| formula | symmetry | case | experimental value | theory | remark | result |
|---|---|---|---|---|---|---|
| VSiC2 | R3m | - | - | PBEsol | - | bulk elastic modulus 212 GPa |
| hexagonal CdTe | - | (101̄0)-plane biaxial strain: -0.8% | CdTe (P63mc): band gap = 1.47 eV (film, UV-Vis absorption) | B3LYP | - | calculated band gap E_g 1.68 eV |
| Ba₃N | Cmme, No. 67 | - | - | r2SCAN | - | density 3.998 g cm⁻³; mean NN distance 2.941 angstrom; a-axis length 7.040 angstrom; b-axis length 23.10 angstrom; ⟨d⟩ from the N site to its 4 NNs 2.564 angstrom |
| Mg₂RuFeO₆ | R3, No. 146 | 23% unlike-species pairs, R3 ordering | - | rVV10 | doubtful | largest local magnetic moment (spin contribution) 2.693 μB |
| Mn3Zn11 | Immm | - | - | MACE-MPA-0 (machine-learned potential) | - | formation energy from the elements 0.02 eV atom⁻¹ |
| CaLaAgS₂Se | Cmcm, No. 63 | - | - | MACE-MPA-0 (machine-learned potential) | - | G_H 15.06 GPa; VRH-averaged elastic modulus E 40.21 GPa; Voigt-Reuss-Hill Poisson ratio ν_VRH 0.335; speed of sound (longitudinal, polycrystalline) 3.611 km s⁻¹; v_t (polycrystal) 1.797 km s⁻¹; Debye temperature derived from elastic moduli 203.9 K |
| Fe₄CoZn₅ | P4/mmm, No. 123 | - | - | PBEsol | - | V/N 11.9 Å³ per atom |
| SrNb2O6 | P-31m | - | - | HSE06+BSE | - | lowest direct exciton binding energy 1.013 eV; E_opt (first bright exciton) 4.438 eV; refractive index n at 589 nm with electron-hole interaction 2.207 |
| Sr₃Mg₂P₄ | C2/m, No. 12 | - | - | MACE-MPA-0 (machine-learned potential) | - | bulk elastic modulus 50 GPa |
| CaPdAg | Imma, No. 74 | - | - | PBEsol | without LO-TO splitting | highest optical phonon frequency at Γ 239 cm^-1 |
| GeSi₈C | R3m, No. 160 | - | - | PET-MAD-S 1.6 (machine-learned potential) | - | V/N 18.4 Å³ per atom |
| Nb₃TaVN₅ | Cm, No. 8 | (001)-plane biaxial strain: +2%, cell clamped out of plane | - | r2SCAN | - | calculated band gap E_g 0.00 eV |
| VFe₃ | I4/mmm, No. 139 | using the VPt₃ cell parameters | - | LDA | doubtful | DOS near E_F (about ±0.2 eV) 1.432 states/eV per atom; Fermi-surface average of v_F 2.170 10⁵ m/s; DOS spin polarization near E_F -70.08 %; largest local magnetic moment (spin contribution) 2.406 μB |
| elpasolite Cs₂KGaF₆ | - | +3% strain along [001], no Poisson relaxation | - | PBEsol | - | average electron effective mass 0.48 mₑ |
| TaFeNi₂ | P4/mmm, No. 123 | - | - | PBEsol | - | V/N 11.8 Å³ per atom |
| Ca₂GeSb₂ | Cmc2₁, No. 36 | - | - | PBEsol+D3(BJ) | doubtful: it includes the strain energy of another functional's geometry | formation energy from the elements -0.71 eV atom⁻¹ |
| Cu | - | uniaxially strained by +3% along [001] | unstrained Cu (Fm-3m): density = 8960 kg/m³ (at STP) | r2SCAN | - | density 9.140 g cm⁻³; mean NN distance 2.502 angstrom; min. Cu–1NN distance 2.502 angstrom; longest Cu–neighbour distance in the first coordination sphere 2.555 angstrom; ⟨ε_⊥⟩ -1.169 % |
| C₁₄H₁₂Cl₆Si₂ | P1̄, No. 2 | - | - | rVV10 | doubtful: the cell isn't fully relaxed | average electron effective mass 2.29 mₑ |
| C₇H₇NO₂S₄ | P2₁/c, No. 14 | pressure: 2 GPa | - | HSE06+D3 | - | calculated band gap E_g 2.10 eV |
| ZrWMo₂S₈ | P6̄m2, No. 187 | - | - | MS-B86bl | - | DOS near E_F (about ±0.4 eV) 0.133 states/eV per atom |
| Cd3Hg2STe4 | R3m | - | - | PBEsol | - | G_H 13.92 GPa; VRH-averaged elastic modulus E 37.74 GPa; C11 66.23 GPa; C12 34.31 GPa; C13 30.05 GPa; C33 71.50 GPa |
| Y₆WO₁₂ | R3̄, No. 148 | - | - | r2SCAN | - | calculated smallest direct gap 3.510 eV |
| HfZrIr₂Co₂In₂ | P4̄m2, No. 115 | (001)-plane biaxial strain: -1.6% | - | LDA | - | magnetic moment per atom 0.15 μB per atom |
| SiSb₄Se₇ | P3̄m1, No. 164 | - | - | rev-vdW-DF2 | - | G_H 26.04 GPa; VRH-averaged elastic modulus E 63.94 GPa; C11 92.08 GPa; C12 23.10 GPa; C13 23.51 GPa; C33 46.20 GPa |
| Ti3V3C4 | P3m1 | - | - | LDA | doubtful: it includes the strain energy of another functional's geometry | formation energy from the elements -0.55 eV atom⁻¹ |
| CuCo4Ni3 | C2/m | - | - | r2SCAN | - | DOS near E_F (about ±0.2 eV) 0.955 states/eV per atom; DOS spin polarization near E_F -71.37 %; largest local magnetic moment (spin contribution) 1.913 μB |
| PbPdSe₂O₆ | C2/c, No. 15 | - | - | DD-RSH-CAM | - | calculated smallest direct gap 5.112 eV |
| WRu | P4/nmm, No. 129 | - | - | r2SCAN | - | V/N 14.9 Å³ per atom |
| double perovskite Ca₂LaNbO₆ | - | uniaxially strained by -0.5% along [001] | - | HSE06 | - | calculated smallest direct gap 5.056 eV |
| Co₂Cu₃ | R3̄m, No. 166 | - | - | PBEsol | - | v_t (polycrystal) 2.898 km s⁻¹; Debye temperature derived from elastic moduli 435.2 K |
| In₃TiSn₂O₆ | C2/m, No. 12 | - | - | r2SCAN | - | V/N 15.0 Å³ per atom |
| BaSiSb₂O₈ | C2/m, No. 12 | - | - | PBEsol | - | V/N 14.4 Å³ per atom |